Simulation summary

Compound & Symmetry & System & lab value & Functional & Remark & Result \\
\hline
Co2OS & P3m1 & - & - & PBE & doubtful: it includes the strain energy of another functional's geometry & E$_{form}$ -0.47 eV/atom \\
Ag$_{3}$Sn & I4/mmm, #139 & - & Ag3Sn (Pmmn): volume 18.49 Å³/atom (diffraction) & r2SCAN & - & volume 18.9 Å³/atom \\
ZrSi & Cmmm, #65 & in the unit cell of TiSi & - & PBE & - & near-Fermi-level density of states (DOS, window half-width ≈ 0.2 eV) 0.365 states/eV per atom \\
Sn$_{2}$Ge$_{5}$Si & R3m, #160 & (0001) plane strained biaxially by -1% & - & PBEsol & - & volume 24.8 Å³/atom \\
CrTiHfN3 & P3m1 & -2.4% uniaxial strain along [0001] & - & PBEsol & - & ⟨ε$_{⊥}$⟩ 0.673 % \\
GaAlP$_{2}$ & R3m, #160 & (11-20) plane strained biaxially by -0.75% & - & PBEsol & - & unit-cell edge length a 3.841 angstrom; unit cell dimension c 18.76 angstrom; D$_{calc}$ 3.279 g cm⁻³; mean nearest-neighbour distance 2.350 angstrom; shortest Ga nearest-neighbour distance 2.350 angstrom; first-shell Ga bond distance (max.) 2.358 angstrom \\
TiAl & P-6m2, #187 & - & - & optB86b-vdW & - & near-Fermi-level density of states (DOS, window half-width ≈ 0.2 eV) 1.227 states/eV per atom; average band velocity magnitude at E$_{F}$ 2.947 10⁵ m/s \\
B1 ZnO & - & - & ZnO (P63mc): volume 11.90 Å³/atom (293 K, diffraction) & PBEsol & - & volume 9.7 Å³/atom \\
HfZrO4 & P-4m2 & at 12 GPa & - & PBEsol & - & volume 10.4 Å³/atom \\
In$_{3}$Ag$_{5}$O$_{4}$ & C2/m, #12 & 12 GPa & - & PBEsol & - & near-Fermi-level density of states (DOS, window half-width ≈ 0.4 eV) 0.316 states/eV per atom \\
ScGaAl2N4 & Cm & - & - & PBEsol & - & E$_{form}$ -1.28 eV/atom \\
β-InSe & P6$_{3}$/mmc, #194 & - & - & r2SCAN+D4 & - & lowest zone-center optical phonon frequency (negative if imaginary) 15.89 1/cm \\